1. Sn7S2Se2Te3 [C2/m], -3% uniaxial strain along [100]: PBEsol volume 27.0 Å3/atom
2. ZrW2AlC4 [No. 12]: SevenNet-0 (machine-learned potential) bulk modulus B_0 306 GPa
3. hexagonal vanadium diboride: WC near-Fermi-level density of states (DOS, window half-width ≈ 0.2 eV) 0.405 states/eV per atom, avg. Fermi velocity v_F 4.902 10⁵ m/s
4. Cs2CoSeSF [No. 8], +1% [11-20] uniaxial strain: HSE06 computed energy band gap 1.95 eV
5. Cs2NiH4 [No. 139]: SevenNet-0 (machine-learned potential) (remark: without LO-TO splitting) highest optical phonon frequency at Γ 1785 1/cm
6. Sr3RuSe6 [R-3c]: PBEsol formation enthalpy -1.08 eV atom⁻¹
7. Nb2Ru3Sn2 [No. 160], +0.75% shear deformation between [1-100] and [11-20]: PET-OMAD-S (machine-learned potential) total energy per atom referenced to zero strain 0.259 meV atom⁻¹, σ_shear 0.622 GPa
8. LiTaO2 [P3m1], P3m1 order with 38% unlike pairs: PBEsol formation enthalpy -2.20 eV atom⁻¹
9. HfPt2S2Se4 [No. 156]: r2SCAN+D3(BJ) volume 21.8 Å3/atom
10. NaF2H [R-3m]: PBEsol average electron effective mass 0.62 m_e
11. BaSrRu2O6 [Imm2], +0.75% uniaxial strain along [001]: r2SCAN length of lattice vector a 5.604 Å, cell length b 7.917 Å, lattice constant c 5.699 Å, volumetric mass density 6.870 g cm⁻³, average nearest-neighbour interatomic distance 2.120 Å, shortest Sr–neighbor distance in the first coordination shell 2.567 Å
12. MgHgCd2Te4 [No. 160], lattice fixed to that of MgHgZn2Te4: HSE06 computed minimum direct band gap 1.408 eV, direction-averaged hole mass m_h (harmonic mean) 0.225 m_e
13. V2ZrCo3 [No. 123]: r2SCAN (remark: doubtful) lowest optical phonon frequency at Γ (imaginary shown as negative) 110.6 1/cm
14. rhombohedral Bi2Te3 [R-3m], +1.6% uniaxial strain along [0001]: GFN1-xTB (tight binding) volume 30.3 Å3/atom; vs experiment: unstrained Bi2Te3 (R-3m): volume = 33.87 Å³/atom (diffraction)
15. SnPb5Se5Te [No. 156]: PET-MAD-S 1.6 (machine-learned potential) bulk modulus B_0 46 GPa
16. Ga2B3N5 [No. 8], -1.5% biaxial strain parallel to (010): HSE06 computed minimum direct band gap 5.237 eV, total energy per atom referenced to zero strain 9.027 meV atom⁻¹, average in-plane stress (tensile positive) -12.03 GPa
17. Zn3HgSe4 [No. 25], Pmm2-type ordering: PBEsol volume 23.9 Å3/atom
18. Fe2Ga [No. 164]: r2SCAN bulk modulus B_0 159 GPa
19. VNiAs [No. 62], +2% [100] uniaxial strain: r2SCAN largest As–ligand distance in the first coordination shell 2.644 Å, average strain perpendicular to the loading direction -0.572 %
20. Zn4SSe3 [No. 26]: PET-MAD-S 1.6 (machine-learned potential) formation enthalpy -0.90 eV atom⁻¹
21. BaRuGa6 [No. 123]: optB88-vdW near-Fermi-level density of states (DOS, window half-width ≈ 0.2 eV) 0.435 states/eV per atom
22. Ag2ZnS2 [No. 14]: PBEsol volume 18.4 Å3/atom
23. CaNb2S6 [C2/m]: PBEsol (remark: doubtful) mean clamped-ion dielectric constant 10.25, n_avg (long-wavelength limit, mean over directions) 3.202
24. Pd8Zn3 [No. 12]: SevenNet-0 (machine-learned potential) bulk modulus B_0 156 GPa